| crystal | space group | case | method | remark | result | experimental value |
|---|---|---|---|---|---|---|
| strontium bismuth tantalum oxide Sr2BiTaO6 | Pmm2 | pressurized to 6 GPa | vdW-DF2 | doubtful | hole effective mass (harmonic mean over directions) 1.093 m_0 | - |
| zinc-blende indium(III) phosphide | - | +1.2% shear deformation between [110] and [001] | PET-OMAD-S (machine-learned potential) | without LO-TO splitting | highest Γ-point phonon frequency 296 cm⁻¹ | unstrained InP (zinc blende, F-43m): highest zone-centre phonon 305 cm⁻¹ (single crystal, 300 K, Raman scattering) |
| aluminum indium gallium oxide AlInGa2O6 | P-3m1 | ε_biax = +1.5% in the (10-10) plane | MACE-MPA-0 (machine-learned potential) | - | elastic strain energy 3.426 meV/atom; mean in-plane stress σ_∥ (positive = tensile) 3.283 GPa | - |
| Mg2AsBr | R3m | at 4 GPa | HSE06@PBE | - | calculated lowest direct bandgap 0.958 eV | - |
| K2TaCl6 | Fm-3m | at 1 GPa | PBEsol | - | unit-cell edge length a 9.612 Å; density 3.529 g/cm³; mean nearest-neighbor separation 2.609 Å; minimum first-shell distance around Ta 2.383 Å; maximum distance from Ta to its first-shell neighbors 2.383 Å; volume change -5.106 % | K2TaCl6 (Fm-3m) at ambient pressure: a = 9.993 Å (293 K, diffraction); K2TaCl6 (phase not stated) at ambient pressure: density 3.017 g/cm³ |
| tetragonal tungstic oxide | P4/nmm | ε_biax = +1.6% in the (001) plane | LDA | - | out-of-plane strain normal to (001) -1.090 % | - |
| tungsten phosphide | I41md | - | r²SCAN | - | density of states within about 0.2 eV of the Fermi energy 0.504 states/eV per atom; mean magnitude of the group velocity on the Fermi surface 4.963 10⁵ m/s | - |
| ordered Ga0.25Al0.75As | Cm | +3% shear deformation between [001] and [010] | r²SCAN | - | hole effective mass (harmonic mean over directions) 0.274 m_0; elastic strain energy 2.916 meV/atom; τ 1.360 GPa | - |
| tin antimonide SnSb7 | R-3 | - | RPBE | - | atomic volume 32.1 Å^3/atom | - |
| KNbO3 | Pm-3m | +2% biaxial strain in the (001) plane | PBEsol | without LO-TO splitting | highest Γ-point phonon frequency 487 cm⁻¹ | unstrained KNbO3 (cubic, Pm-3m): highest zone-centre phonon 815 cm⁻¹ (1180 K, LO3 mode, IR reflectance) |
| Ca3CTe | Pm-3m | -1.5% strain applied along the [001] axis | RPBE | - | calculated band gap E_g 0.00 eV | - |
| Mo-Ru-Pt-Al compound MoRu2Pt2Al4 | P3m1 | - | r²SCAN | doubtful: the average over energy may be far from the value at the Fermi level itself, and can even change the other way | density of states within about 0.2 eV of the Fermi energy 0.664 states/eV per atom | - |
| β′-MgAg | - | - | revPBE | - | density of states within about 0.2 eV of the Fermi energy 0.295 states/eV per atom; mean magnitude of the group velocity on the Fermi surface 12.53 10⁵ m/s | - |
| omega-phase zirconium | - | - | CHGNet 0.3.0 (machine-learned potential) | - | atomic volume 23.2 Å^3/atom | Zr (Im-3m): volume 23.72 Å³/atom (diffraction) |
| rutile titania | - | - | SevenNet-l3i5+D3(BJ) (machine-learned potential) | - | ΔH_f -3.05 eV/atom | formation enthalpy -942 kJ/mol (rutile, 298 K) |
| hafnium titanium cobalt silicide HfTiCoSi2 | I-4m2 | - | LDA | - | density of states within about 0.2 eV of the Fermi energy 1.181 states/eV per atom; spin polarization ratio near the Fermi energy 5.97 %; largest local magnetic moment (spin contribution) 0.155 μB | - |